At the HSEsol level, Rb2CuInCl6 (Fm-3m) shows a volume per atom of 25 Å³/atom. At the r2SCAN level, triclinic Rb₂AgC₂N₂ (No. 2) shows a volume per atom of 26 Å³/atom. At the r2SCAN level, orthorhombic yttrium platinum germanide (Y₃Pt₄Ge₄) (No. 71) shows a volume per atom of 19 Å³/atom. At the r2SCAN level, monoclinic tungsten diphosphide (No. 12) shows a volume per atom of 15 Å³/atom. In experiments on it, the volume is 14.60 Å³/atom (diffraction). According to r2SCAN, monoclinic sodium nickel iron oxide (Na₂NiFeO₄) (No. 10) has a volume per atom of 10 Å³/atom. At the r2SCAN+D4 level, La(OH)3 (P1) shows a volume per atom of 10 Å³/atom. At the r2SCAN level, hexagonal scandium palladium germanide (ScPdGe) (No. 189) shows a volume per atom of 17 Å³/atom. According to r2SCAN+rVV10, IrAs (Pnma) has a volume per atom of 16 Å³/atom. At the r2SCAN level, trigonal Yb-Ag-In compound Yb₃AgIn₂ (No. 164) shows a volume per atom of 26 Å³/atom. According to r2SCAN+rVV10, tetragonal Mn₄KAsSe₃ (No. 107) has a volume per atom of 23 Å³/atom. At the r2SCAN+rVV10 level, monoclinic sodium beryllium tin selenide (Na₂BeSnSe₄) (No. 5) shows a volume per atom of 25 Å³/atom. According to r2SCAN, tetragonal europium iridium phosphide (EuIr₂P₂) (No. 129) has a volume per atom of 16 Å³/atom. According to vdW-DF3-opt2, trigonal Mg₄O₃F₂ (No. 164) has a volume per atom of 10 Å³/atom. According to r2SCAN+U, monoclinic lithium iron silicate (No. 4) has a volume per atom of 10 Å³/atom. In the lab, Li2FeSiO4 (Pmn21) shows a volume of 10.44 Å³/atom (diffraction). According to r2SCAN, monoclinic Li₄NF (No. 15) has a volume per atom of 9 Å³/atom. According to r2SCAN, B2 potassium fluoride has a volume per atom of 16 Å³/atom. Measurements on KF (Fm-3m) find a volume of 19.11 Å³/atom (diffraction). At the r2SCAN level, hexagonal Mg-Au-Cd compound MgAuCd (No. 189) shows a volume per atom of 19 Å³/atom. According to r2SCAN+U, tetragonal lithium zinc nickel fluoride (LiZnNiF₆) (No. 102) has a volume per atom of 10 Å³/atom. At the r2SCAN level, Y2Au2Sn (P42/mnm) shows a volume per atom of 23 Å³/atom. According to PBE, orthorhombic manganese iridium silicide (MnIrSi) (No. 62) has a volume per atom of 14 Å³/atom. According to r2SCAN, trigonal SnGe₂As₂ (No. 164) has a volume per atom of 27 Å³/atom. According to PBEsol, CsCl-type TmAu (Pm-3m) has a volume per atom of 21 Å³/atom. When TmAu (Pm-3m) is measured, the volume is 21.80 Å³/atom (diffraction). At the r2SCAN+rVV10 level, La4I9Br3 (Pm) shows a volume per atom of 37 Å³/atom. At the r2SCAN level, SrGaOsO5 (C2/c) shows a volume per atom of 13 Å³/atom.